Simulation summary

MgAg₂SnSSe₃ (Cm, monoclinic); HSE06 hybrid DFT; average volume per atom: 26.7 Å³/atom
CoPt₂Sn (P4/mmm, tetragonal); r2SCAN meta-GGA (remark: not the ground state); mass density: 15.25 g/cm³; mean nearest-neighbour distance: 2.794 Å; length of lattice vector a: 3.951 Å; unit cell dimension c: 3.962 Å; mean Co-site bond distance (CN = 12): 2.796 Å
TiNbWAl (P4mm, tetragonal); DFT (PBEsol); wavenumber of the lowest-lying optical phonon at the Brillouin zone centre (negative if imaginary): 154.7 cm⁻¹
Na₂YBiSe₄ (P2/m, monoclinic); mTASK; calculated VBM–CBM gap: 2.92 eV
InGa₂AlO₆ (P1, triclinic); r2SCAN+D3(BJ); energy of mixing ΔE_mix (reference states: In₃AlO₆ and Ga₃AlO₆, both in space group R-3): 26.66 meV atom⁻¹
HfTaWMo (Cmm2, orthorhombic), on the lattice of TiTaWMo; DFT (PBEsol); bulk resistivity at room temperature: 11.8 μΩ-cm
VS₂ (R-3m, rhombohedral); r2SCAN+rVV10; wavenumber of the lowest-lying optical phonon at the Brillouin zone centre (negative if imaginary): 140.4 cm⁻¹
LaY₅Sc₂O₁₂ (P1, triclinic); SG4 (remark: doubtful); harmonic mean of the directional hole effective masses: 2.201 m₀
Ca₂Zn₄B₄ON (Cmmm, orthorhombic); PET-OMat-S (machine-learned potential); arithmetic mean of the Voigt and Reuss shear moduli: 58.86 GPa; Hill-averaged Young's modulus: 149.9 GPa; Voigt-Reuss-Hill Poisson ratio ν_VRH: 0.273; speed of sound (longitudinal, polycrystalline): 6.401 km/s; vt (polycrystal): 3.575 km/s; Debye temperature derived from elastic moduli: 511.0 K
ZrPt₂Zn (Fm-3m, cubic); r2SCAN meta-GGA; average volume per atom: 16.6 Å³/atom
Ti₂PtNiGe₂ (R3m, rhombohedral), +2% uniaxial strain along [0001]; r2SCAN meta-GGA; wavenumber of the lowest-lying optical phonon at the Brillouin zone centre (negative if imaginary): 112.0 cm⁻¹
MgGeP2 (I-42d); PET-OMAD-S (machine-learned potential); average volume per atom: 21.9 Å³/atom
Fe₃Ge (Fm-3m, cubic), -2.4% uniaxial strain along [111]; DFT (PBEsol); near-Fermi-level density of states (DOS, window half-width ≈ 0.2 eV): 0.767 states/eV per atom; mean magnitude of the group velocity on the Fermi surface: 2.610 10⁵ m/s; near-EF spin polarization: -16.36 %; max. atomic spin moment ms: 2.544 Bohr magnetons; total energy per atom referenced to zero strain: 8.004 meV atom⁻¹; uniaxial stress σ (positive in tension): -9.947 GPa; vs experiment: unstrained Fe3Ge (Pm-3m): ordered moment 2.2 μB (for Fe, magnetization and Mossbauer spectroscopy)
Sc₃InB₄ (Pmmm, orthorhombic); DFT (PBEsol); average volume per atom: 12.5 Å³/atom
Mg₄SiGeO₈ (P3m1, trigonal); r2SCAN+D3(BJ)-ATM; heat of formation: -2.79 eV/atom
Ga₃AsSb₂ (P3m1, trigonal), on the lattice of Al3AsSb2; DFT (PBEsol); near-Fermi-level density of states (DOS, window half-width ≈ 0.2 eV): 0.042 states/eV per atom